Compound; Symmetry; Case; Method; Remark; Result; measured
SnGe4SSe4; R3m; uniaxial ε_[0001] = -3%, ε_⊥ = 0; DFT-HSE06; -; calculated band gap E_g 0.54 eV; -
Ti2MoC2Si; P63mc; -; DFT-r2SCAN; -; E_form -0.75 eV per atom; -
CuGaCl4; I-4; -; MACE-MPA-0 (machine-learned potential); doubtful: it relaxed to a cell whose proportions differ from the given one's by over 8%; min. optical phonon freq. at Γ (imag. as negative) 43.85 cm-1; -
FeNi4Ge3; P4/mmm; -; DFT-HSE06; -; calculated band gap E_g 0.00 eV; -
Sr2CuInO3S; P4/nmm; -; DSH; -; calculated band gap E_g 3.02 eV; band gap = 2.29 eV (powder, diffuse reflectance)
Ir2RhCu; Pmm2; -; PET-OMat-S (machine-learned potential); without LO-TO splitting; highest-frequency Γ mode without LO–TO splitting 226 cm-1; -
In2GaAlSb4; Pm; -; LAK; doubtful: the gap is so narrow that the bands may be crossed or inverted; calculated minimum direct band gap 0.078 eV; -
W3MoS2Se6; P3m1; under biaxial strain of +1.5% in the (0001) plane, other dimensions fixed; rVV10; -; min. optical phonon freq. at Γ (imag. as negative) 14.34 cm-1; -
CaLaRu2Sn2; P4mm; biaxially strained by +4.5% in the (001) plane; DFT-PBEsol; without LO-TO splitting; highest-frequency Γ mode without LO–TO splitting 194 cm-1; -
CdB2PbO6; R-3; +1.2% biaxial strain in the (10-10) plane; DFT-r2SCAN; -; cell volume per atom 11.5 Å³ per atom; -
MgSc3O; Pm-3m; -; DFT-r2SCAN; without LO-TO splitting; highest-frequency Γ mode without LO–TO splitting 412 cm-1; -
NbIrCo4; F-43m; -; DFT-PBEsol; -; "elastic constant C44 110.3 GPa; maximum local spin moment 1.374 Bohr magnetons; Poisson's ratio ν_H in the Hill approximation 0.309; v_L (polycrystal) 5.713 km/s; speed of sound (shear waves, polycrystal) 3.004 km/s; Debye characteristic temperature from elastic data 437.4 K"; -
L12 Pd3Cu; -; -; PET-OMat-S (machine-learned potential); -; cell volume per atom 14.5 Å³ per atom; -
HfMo2Si6; C222; -; DFT-r2SCAN; -; E_form -0.42 eV per atom; -
Ni2AuCd; P4/mmm; -; DFT-r2SCAN; -; E_form 0.06 eV per atom; -
In2Al3N5; R-3m; -; DFT-PBEsol; without LO-TO splitting; highest-frequency Γ mode without LO–TO splitting 716 cm-1; -
Nb2AlC MAX phase; -; -; TM; -; E_form -0.61 eV per atom; -
TiAs2S6; R3; biaxially strained by +1.5% in the (0001) plane; HSE06+D3; -; calculated band gap E_g 2.28 eV; -
HfSn2GeO8; Cmm2; -; DFT-PBEsol; -; "m_h* (harmonic average over directions) 1.603 m0; Voigt–Reuss–Hill shear modulus 100.3 GPa; modulus of elasticity (Hill average) 259.1 GPa; Poisson's ratio ν_H in the Hill approximation 0.291; v_L (polycrystal) 6.795 km/s"; -
Mg3GeN3; R-3; -; DFT-r2SCAN; -; cell volume per atom 13.3 Å³ per atom; -
CuNb2Sb3; P-4m2; -; DFT-PBEsol; -; "elastic constant C33 247.7 GPa; elastic constant C44 86.66 GPa; Poisson's ratio ν_H in the Hill approximation 0.246; v_L (polycrystal) 5.274 km/s; speed of sound (shear waves, polycrystal) 3.059 km/s; Debye characteristic temperature from elastic data 376.7 K"; -
Cs4SiGeS6; Cm; pressurized to 8 GPa; DFT-HSE06; -; calculated minimum direct band gap 3.835 eV; -
GeSi5; Imm2; -; GFN1-xTB (tight binding); -; cell volume per atom 22.4 Å³ per atom; -
Ba2TeH2; I4/mmm; -; DFT-r2SCAN; -; low-frequency dielectric constant 12.4; -
CsNa2TlCl4; P2/m; -; DFT-PBEsol; -; cell volume per atom 28.5 Å³ per atom; -
platinum (Pt); I4/mmm; -; WC; -; cell volume per atom 15.4 Å³ per atom; Pt (Fm-3m): volume = 15.09 Å³/atom (diffraction)
Rb2LaBiS4; P2/m; -; r2SCAN+D4; -; conduction-band effective mass 0.42 m0; -
CsPN2; Fd-3m; -; DFT-r2SCAN; -; "Voigt–Reuss–Hill shear modulus 138.5 GPa; modulus of elasticity (Hill average) 330.6 GPa; elastic constant C11 300.8 GPa; elastic constant C12 119.3 GPa; elastic constant C44 183.9 GPa"; -
LaAuGa6; P4/mmm; pressurized to 15 GPa; DFT-PBEsol; -; min. optical phonon freq. at Γ (imag. as negative) 43.71 cm-1; -
Cd5Hg3S8; P3m1; -; PET-MAD-S 1.6+D3(BJ) (machine-learned potential); -; E_form -0.64 eV per atom; -
Cs3Au3P2; R-3m; uniaxial strain ε = +2.25% along [11-20]; DFT-r2SCAN; -; "energy relative to the unstrained structure 0.768 meV per atom; uniaxial stress (tension positive) 0.333 GPa"; -
K2MgSiS4; I-42m; -; DFT-r2SCAN; -; conduction-band effective mass 0.61 m0; -